Simulation summary

B4Te3SeS4 (space group P1) by HSE06+D3 => calculated E_gap 1.67 eV
Ca2SiS4 (space group Fddd), (001) surface, 11.2 Å film by HSE => calculated E_gap 3.79 eV
Al2GeS (space group I-42d, No. 122), (110) surface plane, t_film = 3.9 Å by GGA-PBEsol => calculated E_gap 1.38 eV
LuZrCoNiAl (space group Pmm2) by GGA-PBEsol => calculated E_gap 0.00 eV
Pd4RuTi3 (space group P4/mmm, No. 123) by optB88-vdW => calculated E_gap 0.00 eV
zinc diarsenide (ZnAs2) (space group P4_32_12, No. 96) by HSEsol => calculated E_gap 1.67 eV [experiment: ZnAs2 (monoclinic, P21/c): band gap = 1.05 eV (exciton optical spectroscopy)]
Au2IrMg3 (space group P4/mmm, No. 123), (110) surface plane, t_film = 11.0 Å by HSE03 => calculated E_gap 0.00 eV
Ag5Al (space group Cmmm, No. 65), (010) surface plane, t_film = 12.1 Å by DFT-LDA => calculated E_gap 0.00 eV
BiMgZn (space group C2/m, No. 12) by r2SCAN+D3(BJ) => calculated E_gap 0.00 eV
Al3AsInP3 (space group Pm, No. 6) by PBEsol+D3(BJ) => calculated E_gap 1.53 eV
AlCu2InSe4 (space group I-42m, No. 121), (100) surface plane, t_film = 14.2 Å by HSE => calculated E_gap 1.17 eV
Ca3Co4Ga2 (space group C2/m), (001) surface, 7.7 Å film by PBEsol+DMFT => calculated E_gap 0.00 eV
Sc6N5 (space group C2/m) by HSE => calculated E_gap 0.00 eV
Cd5Se2Te3 (space group Imm2, No. 44) by r²SCAN => calculated E_gap 0.94 eV [experiment: CdSe0.4Te0.6 (alloy): band gap = 1.32 eV (minimum of gap versus composition)]
Ag4Al5 (space group P-1, No. 2), (100) surface plane, t_film = 12.1 Å by HSE12 => calculated E_gap 0.00 eV
Al8W3, (100)-oriented film, thickness ≈ 13 Å, indexed as {320} in the underlying tetragonal cell, Cu substituted for the outermost Al by HSE => calculated E_gap 0.00 eV
Ag2AlGaSe6Zn2 (space group P1, No. 1) by HSE => calculated E_gap 1.31 eV
In6Sn (space group R-3), (10-10) surface, 8.1 Å film by r²SCAN => calculated E_gap 0.00 eV
Ba3O7Zr2 (space group I4/mmm, No. 139) by HSE => calculated E_gap 4.70 eV
Ga2SnTe (space group I-42d, No. 122), (110) surface plane, t_film = 10.9 Å by HISS+SOC => calculated E_gap 1.04 eV
LaAuO (space group R-3m), (11-20) surface, 6.1 Å film by vdW-DF2 => calculated E_gap 0.91 eV
Hf4MgN8Zn3 (space group C2, No. 5) by HSE => calculated E_gap 3.34 eV
BaRu2O6 (space group P-31m), (11-20) surface, 7.9 Å film by r²SCAN => calculated E_gap 0.00 eV
Fr2H2Pt (space group I4/mmm, No. 139) by HSE => calculated E_gap 2.01 eV
Mn4GeS8 (space group F-43m), (001) surface, 13.9 Å film by PBEsol+DMFT => calculated E_gap 0.00 eV
Cd5Se4Te (space group I-4, No. 82) by HSE03 => calculated E_gap 1.27 eV [experiment: CdSe0.8Te0.2 (alloy, P63mc): band gap = 1.56 eV (film, optical absorption)]
Cr6Ge5NbSn (space group P-6m2, No. 187) by DFT-LDA => calculated E_gap 0.00 eV
cerium niobate (CeNbO4) (space group C2/c, No. 15) by HSE (remark: doubtful) => calculated E_gap 1.77 eV [experiment: optical gap = 3.25 eV (from a fit with excitons, not a Tauc plot, at room temperature, by diffuse reflectance, on a powder)]
AsHf6Sb2 (space group P-62m, No. 189) by r²SCAN => calculated E_gap 0.00 eV
AlInSb2 (space group P-4m2, No. 115) by SOGGA => calculated E_gap 0.43 eV
niobium (Nb) (space group Cccm, No. 66), (001) surface plane, t_film = 7.2 Å by HSE => calculated E_gap 0.00 eV [experiment: bulk Nb (phase not stated): band gap = 0 eV (a metal, no gap)]
Au5GeZn4 (space group P4/mmm, No. 123), (101) surface plane, t_film = 9.4 Å by HSE12s => calculated E_gap 0.00 eV